stannite Cu2CdSnS4 | PET-OMat-S (machine-learned potential) | average volume per atom: 21.7 A^3/atom
orthorhombic ordered InP0.25As0.5Sb0.25 in Amm2, No. 38 | PBEsol+D3(BJ) | average volume per atom: 28.7 A^3/atom
orthorhombic CuIn2 in Amm2, No. 38, at p = 2 GPa | DFT-PBE | average volume per atom: 22.1 A^3/atom
15R-SiC, (0001)-plane biaxial strain: -1.5% | DFT-PBEsol | average volume per atom: 10.1 A^3/atom; vs experiment: unstrained SiC (P3m1): volume 10.34 Å³/atom (diffraction)
CdCl2-type CoCl2 in R-3m | vdW-DF-C09 | average volume per atom: 18.4 A^3/atom; vs experiment: volume 21.09 Å³/atom (diffraction)
β-Sb2Te3 | DFT (LDA) | average volume per atom: 31.1 A^3/atom; vs experiment: Sb2Te3 (R-3m): volume 31.97 Å³/atom (302 K, diffraction)
orthorhombic CdSnMgO3 in Pmm2, No. 25 | revTPSS | average volume per atom: 17.4 A^3/atom
tetragonal LaLuGa2O6 in P4/mmm, No. 123 | SevenNet-0 (machine-learned potential) | average volume per atom: 11.5 A^3/atom
Ta3TiC4 in Cmmm | DFT-PBE | average volume per atom: 10.8 A^3/atom
Li2TaNbS6 in R3 | DFT-PBE | average volume per atom: 19.5 A^3/atom
orthorhombic TaTi2VSi4 in Pmmm, No. 47 | PET-OMat-S (machine-learned potential) | average volume per atom: 14.6 A^3/atom
orthorhombic Sc2CoHfGe3 in Pnma, No. 62 | DFT-PBE | average volume per atom: 17.4 A^3/atom
rhombohedral Na2Sb4O11 in R-3c, No. 167 | PET-OMat-S+D3(BJ) (machine-learned potential) | average volume per atom: 12.0 A^3/atom
ZnCu2SnO4 in P4mm, at 4.5 GPa | rev-vdW-DF2 | average volume per atom: 12.4 A^3/atom
TaNbGa6 in P4/mmm, +1.5% biaxial strain in the (001) plane | DFT-PBEsol | average volume per atom: 15.9 A^3/atom
CdPbAs2 in P-4m2, at 8 GPa | DFT-PBE | average volume per atom: 27.2 A^3/atom
TaNbN2 in P-6m2 | DFT-r2SCAN | average volume per atom: 10.8 A^3/atom
tetragonal KC in I4_1/acd, No. 142 | PBEsol+D3(BJ) | average volume per atom: 24.2 A^3/atom; vs experiment: volume 26.00 Å³/atom (diffraction)
anti-CdCl2-type Cs2O in R-3m, No. 166, at p = 1 GPa | DFT-r2SCAN | average volume per atom: 31.7 A^3/atom; vs experiment: Cs2O (R-3m) at ambient pressure: volume 33.10 Å³/atom (diffraction)
tetragonal Sr2TiNbO6 in P4/mmm, No. 123 | DFT-PBEsol | average volume per atom: 12.4 A^3/atom
cubic KLiNbCl6 in F-43m, No. 216 | SevenNet-l3i5 (machine-learned potential) | average volume per atom: 27.5 A^3/atom
hexagonal ordered Ta0.5Nb0.5C in P-6m2, No. 187, (0001)-plane biaxial strain: -1.6% | DFT (LDA) | average volume per atom: 10.9 A^3/atom
monoclinic Ti3CN2 in C2/m, No. 12 | PET-OMAD-S (machine-learned potential) | average volume per atom: 9.5 A^3/atom
monoclinic RbSb2 in C2/m, No. 12 | MACE-MPA-0 (machine-learned potential) | average volume per atom: 42.0 A^3/atom